[a learned potential, on a structure that the potential relaxed and DFT didn't] CsSi₂N₃ (space group Ama2, #40): MLIP-relaxed volume (no DFT relaxation) = 13.78 Å3/atom, formation energy from a machine-learning potential on its own relaxed structure without DFT relaxation = -0.720 eV/atom, MLP-predicted formation energy with respect to competing phases for a structure relaxed by the MLP only, without DFT = 260 meV per atom
[r2SCAN+rVV10] AgHgI₃ (space group Cc, #9): density = 6.13 g/cm3, signed distance to the hull of all other phases (positive above) = 12 meV per atom, E_coh = 1.94 eV/atom
[DFT (PBE)] NiB (space group I41/amd): density = 7.12 g/cm3, signed distance to the hull of all other phases (positive above) = 18 meV per atom, E_coh = 5.73 eV/atom, electronic density of states at the Fermi level N(EF) = 0.67 per eV per atom [experiment: NiB (CrB type, Cmcm): density = 7.13 g/cm³]
[r2SCAN meta-GGA] BaPa₂O₆ (space group Immm, #71): net magnetization = 0.0 μ_B/atom
[r2SCAN+rVV10] SbSe (space group P-3m1): density = 5.94 g/cm3, signed distance to the hull of all other phases (positive above) = 22 meV per atom, E_coh = 2.97 eV/atom, electronic density of states at the Fermi level N(EF) = 0.03 per eV per atom
[PBEsol, from the elastic constants] FeCo2Be (space group Fm-3m): polycrystalline longitudinal sound velocity = 6.92 km s⁻¹, transverse elastic wave velocity vt of the polycrystalline material = 3.84 km s⁻¹, elastic Debye temperature = 588 K
[r2SCAN meta-GGA] Na₂Fe₅O₇ (space group C2, #5): net magnetization = 0.0 μ_B/atom
[r2SCAN meta-GGA] KBe2PS (space group I4mm): volume = 18 Å3/atom
[DD-r2SCANH with spin-orbit coupling] Lu₂HfN₃Cl (space group P6̄m2, #187): Eg^dir − Eg (DD-r2SCANH) = 0.66 eV
[r2SCAN meta-GGA] BaGeO₂ (space group C2/c, #15): net magnetization = 0.0 μ_B/atom
[r2SCAN meta-GGA] potassium tetrafluoroargentate(II) (space group P2₁/c, #14): volume = 17 Å3/atom [experiment: K2AgF4 (Cmce): volume = 17.95 Å³/atom (200 K, diffraction)]
[r2SCAN meta-GGA] AgZnVO4 (space group Cc): volume = 14 Å3/atom
[r2SCAN meta-GGA] potassium aluminum sulfate (space group P3̄, #147): density = 2.78 g/cm3, E_coh = 4.82 eV/atom [experiment: KAl(SO4)2 (P321): density = 2.75 g/cm³]
[DFT (PBE)] ScSI (space group Pmmn, #59): calculated minimum vertical gap between the valence and conduction bands = 1.79 eV
[DFT (PBE)] Cs₂YIO₆ (space group Fm3̄m, #225): density = 6.06 g/cm3, signed distance to the hull of all other phases (positive above) = 109 meV per atom, E_coh = 4.06 eV/atom
[r2SCAN meta-GGA] Rb₂Te₃ (space group Pmmn, #59): volume = 41 Å3/atom [experiment: Rb2Te3 (Pnma): volume = 40.83 Å³/atom (diffraction)]
[r2SCAN meta-GGA] La₃Ir₂ (space group R3̄, #148): net magnetization = 0.0 μ_B/atom
[r2SCAN meta-GGA] Fe5O8 (space group C2/m): largest site-resolved magnetic moment = 3.70 μ_B, magnetization = 0.17 T, energy gain of the FM state over the most stable alternative spin configuration = -350 meV per magnetic atom
[r2SCAN+D4] Bi₄TeSe₂ (space group R3̄m, #166): net magnetization = 0.0 μ_B/atom
[r2SCAN meta-GGA] CeNH (space group R-3m): net magnetization = 0.0 μ_B/atom
[r2SCAN meta-GGA] barium hexafluoroiridate(IV) (space group R3̄, #148): calculated Eg = 0.6 eV
[r2SCAN+U] NaCo₂MnO₆ (space group P1, #1): ΔEf = -1.5 eV/atom
[r2SCAN meta-GGA] Li47N11Te7 (space group P1): ΔEf = -0.7 eV/atom
[r2SCAN+rVV10] As2SeS2 (space group C2): density = 3.92 g/cm3, signed distance to the hull of all other phases (positive above) = 11 meV per atom, E_coh = 3.15 eV/atom
[r2SCAN meta-GGA] lithium aluminum nitride (space group Ibam, #72): net magnetization = 0.0 μ_B/atom
[HSE06 hybrid DFT] CsNdCdTe₃ (space group Cmcm, #63) (remark: 4f levels left out): calculated Eg = 2.2 eV
[r2SCAN+U] Sr₅La₂V₂O₁₁ (space group I4/mmm, #139): net magnetization = 0.0 μ_B/atom
[HSE06 hybrid DFT] CsLaS2 (space group R-3m): calculated minimum vertical gap between the valence and conduction bands = 3.53 eV
[r2SCAN+rVV10] Pb5O4S (space group P21/m): ΔEf = -1.1 eV/atom
[r2SCAN+rVV10] CaH2B2O5 (space group Pmn21): volume = 8 Å3/atom
[r2SCAN meta-GGA] NaGaSn2 (space group C2221): density = 5.10 g/cm3, signed distance to the hull of all other phases (positive above) = -27 meV per atom, E_coh = 2.82 eV/atom
[r2SCAN+U] Sr₃Co₂FeO₈ (space group Pmc2₁, #26): volume = 13 Å3/atom